Simulation summary

Q: What does r²SCAN give for tetragonal CaBi2Ta2O9 (space group No. 139)?
A: The volume per atom is 13.3 Å3/atom.
In experiments on CaBi2Ta2O9 (Cmc21), the volume is 13.21 Å³/atom (diffraction).

Task: estimate the mBJ result for orthorhombic ScIn3AlN5 (space group No. 44).
Answer: effective mass of electrons 0.24 mₑ

Q: What does r²SCAN+D3(BJ) give for monoclinic C6H4BrNO (space group No. 4) (at 3 GPa)?
A: The unit-cell parameter b is 3.620 angstrom, the mass per unit volume is 2.390 g/cc, the average nearest-neighbor distance ⟨dNN⟩ is 1.210 angstrom, the shortest Br–neighbor distance in the first coordination shell is 1.884 angstrom, the longest Br bond length in the first coordination shell is 1.884 angstrom and the ΔV/V0 is -16.24 %.
As measured, C6H4BrNO (P21) has a = 6.436, b = 3.837, c = 12.878 Å (single crystal, 100 K, single-crystal diffraction, on the paper's own axes).

Q: What does HSE06 give for cubic Ni2SiO4 (space group No. 227)?
A: The unit cell dimension a is 8.048 angstrom, the mass per unit volume is 5.337 g/cc, the average nearest-neighbor distance ⟨dNN⟩ is 1.772 angstrom, the shortest Si–neighbor distance in the first coordination shell is 1.655 angstrom and the longest Si bond length in the first coordination shell is 1.655 angstrom.
Measurements on it find a = 8.044 Å (spinel, single crystal, single-crystal X-ray diffraction) and a density of 5.348 g/cm³ (γ (spinel), 296 K, X-ray diffraction).

Q: What does PET-OMat-S (machine-learned potential) give for trigonal In3Al3P4As2 (space group No. 156) (+1% biaxial strain in the (0001) plane)?
A: The strain energy Es is 2.099 meV atom⁻¹ and the mean biaxial stress (tension positive) is 1.357 GPa.

Q: What does MACE-MPA-0 (machine-learned potential) give for trigonal Mn2SeTe (space group No. 156) (remark: not the ground state)?
A: The softest optical mode frequency at q = 0 (negative if unstable) is 38.94 cm-1.

Task: estimate the HSE06 result for monoclinic Bi2O3 (-1% uniaxial strain along [100]).
Answer: calculated band-gap energy 3.35 eV
Measurements on unstrained Bi2O3 (α, monoclinic, P21/c) find a band gap of 2.85 eV.

Q: What does r²SCAN give for monoclinic Ir2Ag3Cu2 (space group No. 12) (on the lattice of Co2Ag3Cu2)?
A: The calculated band-gap energy is 0.00 eV.

Q: What does MS1 give for orthorhombic CdZn4S2Se3 (space group No. 44)?
A: The calculated Eg^dir is 1.670 eV.

Q: What does r²SCAN give for rhombohedral B5PAs3Sb (space group No. 160)?
A: The effective mass of electrons is 0.31 mₑ.

Q: What does SevenNet-l3i5 (machine-learned potential) give for UAgAl (space group P63/mmc)?
A: The volume per atom is 19.9 Å3/atom.

Q: What does HSE06 give for rhombohedral Sc2Rh4ZnPb (space group No. 166)?
A: The calculated band-gap energy is 0.00 eV.